First-principles data

PBE run on InGa5N5Sb (P3m1) finished: atomic volume = 15 Å3/atom
PBE run on Sr2TiRuO6 (I4/m) finished: net magnetic moment μ = 0.2 μB/atom
revTPSS run on Y3AlO6 (R3) (remark: doubtful: it includes the strain energy of another functional's geometry) finished: E_form = -3.4 eV per atom
r2SCAN run on FeSb2 (iron diantimonide) (Pnnm) finished: net magnetic moment μ = 0.4 μB/atom
SevenNet-0 (machine-learned potential) run on Pd2As (Cmc2_1), biaxial ε_∥ = +1.5%, (001) plane finished: strain energy = 2.266 meV per atom, average in-plane stress (σ_xx + σ_yy)/2 (tensile > 0) = 0.845 GPa
PBE+D3(BJ) run on InS (C2/m) finished: avg. NN distance at the S site (3 neighbors) = 2.584 Å
PBE0 run on Rb2NiF6 (rubidium hexafluoronickelate(IV)) (Fm-3m) finished: calculated direct gap E_g,dir = 5.194 eV
LDA run on Ag2S (silver sulfide) (Fm-3m) finished: atomic volume = 18 Å3/atom [expt.: Ag2S (P21/c): volume = 18.93 Å³/atom (diffraction)]
WC run on IrCuAl4 (P4/mmm) finished: near-Fermi-level density of states (DOS, window half-width ≈ 0.2 eV) = 0.414 states/eV per atom
r2SCAN run on ScP2S4I (P4/mmm) finished: near-Fermi-level density of states (DOS, window half-width ≈ 0.2 eV) = 0.267 states/eV per atom
PBEsol run on wurtzite indium nitride (P6_3mc), biaxial ε_∥ = +2%, (10-10) plane finished: cell parameter along the c axis = 5.830 Å, D_calc = 6.752 g/cm^3, avg. NN distance r_NN = 2.167 Å, d_min(N–first shell) = 2.167 Å, maximum first-shell bond length around nitrogen = 2.187 Å, (10-10) out-of-plane strain = -1.762 % [expt.: unstrained InN (wurtzite, P63mc): a = 3.54, c = 5.71 Å, density = 6.78 g/cm³]
PBE run on GeO2 (germanium dioxide) (C2) finished: avg. NN distance at the Ge site (4 neighbors) = 1.768 Å